Calculated properties

When BaI2 [R-3m] is calculated with r2SCAN+rVV10, the formation enthalpy is -2.27 eV atom⁻¹. When BaI2 (Pnma) is measured, the formation enthalpy is -602 kJ/mol (298 K).
We ran PBE0@PBE on RbH8InN4 [P4/n] (+1.5% (001) biaxial strain, out-of-plane dimension fixed) and found that its theoretical E_gap is 4.57 eV.
We ran PBEsol on NbCoNiAl [P4mm] and found that its D(E) averaged from about 0.2 eV below to about 0.2 eV above E_F is 0.678 states/eV per atom, its mean Fermi velocity ⟨v_F⟩ is 3.243 10⁵ m/s and its largest local magnetic moment (spin contribution) is 0.000 μ_B.
When InGaSe2 [P63mc] is calculated with vdW-DF-cx, the CBM effective mass is 0.07 m_0.
When CsCl-type caesium bromide [Pm-3m] (under 1.5 GPa) is calculated with GW (G0W0 from LDA), the theoretical E_gap is 6.74 eV. In experiments on CsBr (CsCl type, Pm-3m) at ambient pressure, the band gap is 7.3 eV (mostly low-temperature values).
When ScCu2GaO4 [P-3m1] is calculated with WC, the CBM effective mass is 0.46 m_0.
We ran r2SCAN+D3(BJ) on AuAg2Cu2In7 [P2] ((001) biaxial strain, ε = -2%) and found that its D(E) averaged from about 0.4 eV below to about 0.4 eV above E_F is 0.333 states/eV per atom.
We ran rigid-ion Morse (force field) on GeTiO4 [P312] ((0001) biaxial strain, ε = +1%) (remark: doubtful) and found that its volume is 22.3 Å³/atom.
We ran PBE on Li2PbSiSe4 [Pmm2] (under 2 GPa) and found that its D(E) averaged from about 0.2 eV below to about 0.2 eV above E_F is 0.260 states/eV per atom.
We ran PBE on Ga4Al2P3Sb3 [P-4m2] and found that its volume is 25.2 Å³/atom.
We ran PBEsol on Y2Sc3Al2N7 [R3m] and found that its formation enthalpy is -1.69 eV atom⁻¹.
When MgAl2O4 (magnesium aluminum oxide) [Imma] is calculated with SevenNet-0+D3(BJ) (machine-learned potential), the formation enthalpy is -3.06 eV atom⁻¹. When MgAl2O4 (spinel, Fd-3m) is measured, the formation enthalpy is -2300.3 kJ/mol (298 K, internally consistent dataset, optimised value).
When ordered Ge0.5Si0.5O2 [I-4m2] (lattice fixed to that of ZrSiO4) is calculated with r2SCAN, the CBM effective mass is 0.26 m_0.
We ran PBEsol on Eu2PtAu [Fm-3m] ((001) biaxial strain, ε = +1.2%) and found that its theoretical E_gap is 0.00 eV.
When HfTi5N6 [P-31m] is calculated with PBE, the formation enthalpy is -1.44 eV atom⁻¹.
We ran PBEsol on Co2HfSi2 [I4/mmm] (+2.4% uniaxial strain along [001]) and found that its D(E) averaged from about 0.2 eV below to about 0.2 eV above E_F is 0.463 states/eV per atom, its energy difference ΔE with respect to the unstrained lattice is 6.244 meV atom⁻¹ and its uniaxial stress (tension positive) is 6.610 GPa.
We ran PET-MAD-S 1.6 (machine-learned potential) on cassiterite (stannic oxide) (under 4.5 GPa) and found that its lowest zone-center optical phonon frequency (negative if imaginary) is 103.6 1/cm.
When Pb2HfZrO6 [P4/mmm] is calculated with r2SCAN, the formation enthalpy is -2.69 eV atom⁻¹.
We ran TPSS on beta-titanium (remark: doubtful: it includes the strain energy of another functional's geometry) and found that its E − E_fcc is 61.83 meV atom⁻¹.
When HfPtS4 [P2/m] ((100) biaxial strain, ε = +1%) is calculated with vdW-DF-C09, the volume is 19.8 Å³/atom.
We ran SevenNet-0 (machine-learned potential) on BaLaAlO4 [I4mm] and found that its volume is 13.9 Å³/atom.
When ordered SrZr0.5Hf0.5O3 [Amm2] (relaxed from the Cm phase) is calculated with vdW-DF-C09 (remark: doubtful: it includes the strain energy of another functional's geometry), the total-energy difference E − E_Amm2 is -0.01 meV atom⁻¹.
When Fe2CoNi [Fm-3m] (under 6 GPa) is calculated with SevenNet-l3i5 (machine-learned potential), the volume is 10.5 Å³/atom.
When LiInTe2 (lithium indium ditelluride) [R3m] is calculated with PBEsol, the lowest zone-center optical phonon frequency (negative if imaginary) is 28.75 1/cm.
We ran HSE06 on β-H2NiO2 (initial space group P-3m1) and found that its magnetization M is 0.40 μ_B/atom.
We ran WC on WS2 (tungsten disulphide) [Fd-3m] and found that its volume is 16.9 Å³/atom. Measurements on WS2 (R3m) find a volume of 17.74 Å³/atom (diffraction).
We ran PBEsol on cubic SnTiO3 and found that its mass density is 6.016 g/cm³, its nearest-neighbor distance averaged over all atoms is 2.111 Å, its unit-cell edge length a is 3.898 Å and its average nearest-neighbor distance at the 12-coordinate Sn site is 2.756 Å.
When rock-salt lanthanum mononitride ((001) biaxial strain, ε = +3%) is calculated with r2SCAN, the energy difference ΔE with respect to the unstrained lattice is 21.93 meV atom⁻¹ and the average of the two in-plane principal stresses (tension taken as positive) is 5.959 GPa.
We ran PBE on rock-salt CdS [Fm-3m] and found that its theoretical E_gap is 0.25 eV. As measured, CdS (phase not stated) has a band gap of 2.42 eV (direct, bulk).
When NaLiNb2O6 [R3] (-1% biaxial strain in the (10-10) plane) is calculated with PET-OMAD-S (machine-learned potential), the energy difference ΔE with respect to the unstrained lattice is 1.528 meV atom⁻¹ and the average of the two in-plane principal stresses (tension taken as positive) is -2.198 GPa.
When GaAlP2 [R3m] is calculated with PBE, the volume is 20.9 Å³/atom.
When cubic lanthanum aluminum oxide [Pm-3m] (strained +2.25% in shear between [110] and [001]) is calculated with optB88-vdW, the energy difference ΔE with respect to the unstrained lattice is 2.914 meV atom⁻¹ and the tangential stress is 3.751 GPa.